Computed values

| Crystal | Space group | Case | Functional | Remark | Result | measured |
|---|---|---|---|---|---|---|
| ZrPtSe4 | - | atomically thin sheet | HSE03 | - | EA 4.9 eV | - |
| MoP | #187 | (0001) biaxial strain, ε = +1.2% | DFT-PBEsol | - | volume 14 Å^3/atom | unstrained MoP (P-6m2): volume 14.35 Å³/atom (diffraction) |
| PtCoPd | #107 | - | DFT-PBE | - | volume 14 Å^3/atom | - |
| GeCSi6 | #8 | (100) biaxial strain, ε = -3.6% | DFT-PBEsol | - | volume 17 Å^3/atom | - |
| Na | #194 | - | DFT-PBEsol | without LO-TO splitting | ω_max(Γ) 127 cm-1 | - |
| NaLaTiNbO6 | #216 | - | DFT-PBEsol | - | formation energy per atom -3.0 eV atom⁻¹ | - |
| Ca4SbBiO | #107 | - | DFT (r2SCAN) | - | bulk elastic modulus 47 GPa | - |
| LaPt5 | #191 | - | DFT (r2SCAN) | - | volume 19 Å^3/atom | volume 18.42 Å³/atom (diffraction) |
| B2 RhAl | #221 | - | r2SCAN+rVV10 | - | electronic density of states near the Fermi level (within about 0.2 eV) 0.237 states/eV per atom; average electron speed at the Fermi level 6.143 10⁵ m/s; polarization-averaged intraband plasma energy 4.949 eV; product of resistivity and electron mean free path, averaged over directions 17.58 10⁻¹⁶ Ω m² | - |
| NaBSe2 | #8 | pressure: 5 GPa | DFT-PBEsol | - | volume 19 Å^3/atom | - |
| Cd2SeS | Pmn21 | - | HSE06@PBE | - | calculated energy band gap 1.4 eV | - |
| Y2O2Te | I4/mmm | -1% biaxial strain in the (001) plane | DFT-PBEsol | without LO-TO splitting | ω_max(Γ) 531 cm-1 | - |
| GaRu3C | Pm-3m | - | optB86b-vdW | - | bulk elastic modulus 263 GPa | - |
| NaGaS2 | #122 | - | PET-MAD-S 1.6 (machine-learned potential) | - | bulk elastic modulus 36 GPa | - |
| TiO2 | #227 | - | MS2 | - | calculated minimum direct energy gap 3.688 eV | TiO2 (anatase, I41/amd): smallest direct gap 3.5 eV |
| ZrPtS4 | #164 | - | MACE-MPA-0+D3(BJ) (machine-learned potential) | - | volume 20 Å^3/atom | - |
| HfPtSSe3 | - | atomically thin sheet | DFT-PBE | doubtful | EA 4.7 eV | - |
| BaSnTi2O6 | Amm2 | - | DFT (r2SCAN) | doubtful | directionally averaged hole effective mass (harmonic mean) 2.203 m_e | - |
| CoAgZn2 | #123 | (001) biaxial strain, ε = -0.5% | DFT-PBE | - | volume 14 Å^3/atom | - |
| MnSbO3 | #160 | (0001) biaxial strain, ε = -2% | RPBE | - | magnetic moment 0.8 μ_B/atom | - |
| VSnSe4 | - | atomically thin sheet | DFT (LDA) | - | calculated energy band gap 0.0 eV | - |
| Ca2TiRuO6 | P4/mmm | - | DFT-PBE | doubtful | max. atomic spin moment m_s 0.486 μ_B | - |
| Nb5Si3 | #140 | (001) biaxial strain, ε = +3% | CHGNet 0.3.0 (machine-learned potential) | - | strain energy 12.37 meV per atom; average in-plane normal stress (+ tensile, − compressive) 4.318 GPa | - |
| ScAlSi2O7 | #5 | (100) biaxial strain, ε = -1.5% | GLLB-SC | - | directionally averaged hole effective mass (harmonic mean) 2.623 m_e | - |